Task: estimate the r²SCAN result for ScB3F12 in P63/m, hexagonal.
Answer: bulk over shear modulus 1.65, longitudinal sound speed 4.49 km/s, transverse sound speed 2.60 km/s, mean sound speed 2.88 km/s, Debye temperature 385 K and minimum lattice thermal conductivity 1.1 W/(m K)

Task: estimate the r²SCAN result for Ni2CaSiP in P4/nmm, tetragonal.
Answer: field gradient Vzz (Ca) 1.03 ×10²¹ V/m², field gradient's asymmetry (Ca) 0.00, quadrupole coupling size (Ca) 1.02 MHz, highest NQR line (Ca) 0.218 MHz, field gradient Vzz (Si) -3.45 ×10²¹ V/m² and field gradient's asymmetry (Si) 0.00

Q: What does r²SCAN give for Hf3Ga2Al4 in C2/m?
A: The formation energy is -0.41 eV/atom.

Q: What does r²SCAN give for Al2MoTi2 in C2/m, monoclinic?
A: The formation energy is -0.33 eV/atom.

Q: What does r²SCAN give for C14 Laves phase Ru2Sm?
A: The nearest neighbours (Ru–Ru) is 2.59 Å and the nearest neighbours (Sm–Ru) is 3.10 Å.

Q: What does r²SCAN give for Al3MnSc3Ge2 in P-62m, hexagonal (remark: metallic, and in good metals electrons carry most of the heat)?
A: The bulk over shear modulus is 1.36, the longitudinal sound speed is 6.64 km/s, the transverse sound speed is 4.05 km/s, the mean sound speed is 4.47 km/s, the Debye temperature is 514 K and the minimum lattice thermal conductivity is 1.2 W/(m K).

Q: What does r²SCAN give for CoNb2Ti2 in I4/mmm, tetragonal?
A: The calculated band gap is 0.00 eV.

Task: estimate the r²SCAN result for Zr3Se4 in Cmmm, orthorhombic.
Answer: unscreened plasma energy of free electrons 4.55 eV, least unscreened plasma energy over polarisations 4.06 eV, lowest plasmon 19.43 eV, plasmonic quality −ε1/ε2 at 633 nm 0.92, sunlight absorbed by an opaque piece 44 % and daylight through a 10 nm film 67 %

Task: estimate the r2SCAN+rVV10 result for CdRb2Cs2As2 in R-3m, rhombohedral.
Answer: volume 44.6 Å³/atom

Q: What does r2SCAN+rVV10 give for AlZn2AgTe4 in I-42m, tetragonal?
A: The gap slope with pressure is 81.1 meV/GPa, the calculated gap slope with log volume is -4.17 eV, the calculated least direct gap slope with log volume is -4.17 eV and the hydrostatic bulk modulus is 51.4 GPa.

Q: What does r²SCAN give for WNbKO6 in Ima2, orthorhombic?
A: The electron mass (along c) is 3.2 m_e, the electron mass (along b) is 4.7 m_e and the electron mass (along a) is 9.2 m_e.

Q: What does r2SCAN+rVV10 give for Zr4InTe8 in R-3m, rhombohedral?
A: The calculated band gap with spin-orbit coupling is 0.00 eV.

Q: What does r2SCAN+rVV10 give for C7H6ClNS in P-1, triclinic?
A: The field gradient Vzz (N) is -5.23 ×10²¹ V/m², the field gradient's asymmetry (N) is 0.39, the quadrupole coupling size (N) is 2.58 MHz, the highest NQR line (N) is 2.19 MHz, the field gradient Vzz (S) is 18.8 ×10²¹ V/m² and the field gradient's asymmetry (S) is 0.90.

Q: What does r²SCAN give for AgPdO2 in Pmmm?
A: The daylight through a 10 nm film is 65 %, the width of hyperbolic range is 0.49 eV and the mean interband ε2 from 800 to 2500 nm is 5.3.

Task: estimate the r²SCAN result for Ti2V3C4 in C2/m.
Answer: unscreened plasma energy of free electrons 3.02 eV, least unscreened plasma energy over polarisations 2.78 eV, lowest plasmon 12.23 eV, sunlight absorbed by an opaque piece 46 %, daylight through a 10 nm film 26 % and width of hyperbolic range 0.00 eV

Task: estimate the r²SCAN result for Y4PdAl3 in P4/mmm.
Answer: reflectance (450 nm) 55 %, reflectance (550 nm) 59 %, reflectance (633 nm) 61 % and reflectance (650 nm) 61 %

Task: estimate the r²SCAN result for Ag6Sr2Ba in P6/mmm, hexagonal (remark: metallic, and in good metals electrons carry most of the heat).
Answer: bulk over shear modulus 2.34, longitudinal sound speed 3.14 km/s, transverse sound speed 1.64 km/s, mean sound speed 1.83 km/s, Debye temperature 180 K and minimum lattice thermal conductivity 0.39 W/(m K)

Q: What does r²SCAN give for Ir4Ni5Si4 in I4/m, tetragonal?
A: The interband ε2 (3 eV) is 13 and the interband ε2 (5 eV) is 8.3.

Q: What does r²SCAN give for Zn2Mg9Sr3 in Immm, orthorhombic?
A: The plasma frequency is 4.03 eV, the rms Fermi velocity is 5.73 ×10⁵ m/s, the resistivity times mean free path is 18.6 ×10⁻¹⁶ Ω m², the lowest plasma frequency is 3.58 eV, the highest plasma frequency is 4.44 eV and the resistivity times mean free path along best axis is 15.9 ×10⁻¹⁶ Ω m².

Task: estimate the r2SCAN+rVV10 result for Cd5Rb2As4 in Cmcm, orthorhombic.
Answer: volume 26.7 Å³/atom
In experiments on it, the volume is 26.81 Å³/atom (200 K, diffraction).

Q: What does r²SCAN give for Co2IrSi in F-43m?
A: The volume is 11.9 Å³/atom.

Task: estimate the r²SCAN result for Zr3N in R-3c, rhombohedral.
Answer: quadrupole coupling size (N) 0.123 MHz and highest NQR line (N) 0.092 MHz

Task: estimate the r2SCAN+rVV10 result for ordered Mg0.5Zn0.5Se in Pmc21, orthorhombic.
Answer: elastic constant (C11) 88.8 GPa, elastic constant (C12) 45.5 GPa, elastic constant (C13) 37.0 GPa, elastic constant (C22) 89.2 GPa, elastic constant (C23) 40.3 GPa and elastic constant (C33) 100 GPa

Task: estimate the r²SCAN result for Sc5AgGa2 in I4/mcm.
Answer: formation energy -0.44 eV/atom

Task: estimate the r2SCAN+rVV10 result for Y2HoRb3Te6 in C2/m, monoclinic.
Answer: electron density of states mass 1.4 m_e, effective density of conduction states at 300 K 4e+19 per cm³, distance to the next conduction band 0.22 eV, hole mass 0.53 m_e, hole density of states mass 1.1 m_e and effective density of valence states at 300 K 2.8e+19 per cm³

Q: What does HSE06 give for Cu4P3O12 in P-1, triclinic?
A: The sizes of the largest moments within atomic spheres (Cu) is 0.79 μB.

Q: What does r²SCAN give for AlNi7As2 in I4/mmm, tetragonal (remark: metallic, and in good metals electrons carry most of the heat)?
A: The bulk over shear modulus is 2.53, the longitudinal sound speed is 5.90 km/s, the transverse sound speed is 3.00 km/s, the mean sound speed is 3.36 km/s, the Debye temperature is 434 K and the minimum lattice thermal conductivity is 1.2 W/(m K).

Task: estimate the r2SCAN+U result for Hg2CuCaF8 in P-1, triclinic.
Answer: nearest neighbours (Cu–F) 1.89 Å, nearest neighbours (Hg–F) 2.26 Å and nearest neighbours (Ca–F) 2.27 Å

Task: estimate the r²SCAN result for Ta5W4Pt in P4/mmm.
Answer: states at the Fermi level per eV per atom of its element (Ta 5d) 0.47, states at the Fermi level per eV per atom of its element (W 5d) 0.49 and states at the Fermi level per eV per atom of its element (Pt 5d) 0.40

Task: estimate the r2SCAN+SOC result for C8H2Br4S2 in C2/c, monoclinic.
Answer: valence spin splitting 0.00 meV, valence spin splitting coefficient α 0.00 eV Å, conduction spin splitting 0.00 meV and conduction spin splitting coefficient α 0.00 eV Å

Q: What does r²SCAN give for PtK3H5 in P4/mbm, tetragonal?
A: The gap slope with pressure is -24.7 meV/GPa, the calculated gap slope with log volume is 0.48 eV, the calculated least direct gap slope with log volume is -0.52 eV and the hydrostatic bulk modulus is 19.5 GPa.

Q: What does r2SCAN+U give for Na2NiZrP4O14 in P1, triclinic?
A: The Neel temperature is 2.8 K, the mean field temperature is 6.7 K, the Curie Weiss temperature is -6.7 K, the magnon bandwidth is 1.8 meV, the fastest magnon speed is 1.5 km/s and the slowest magnon speed is 0.08 km/s.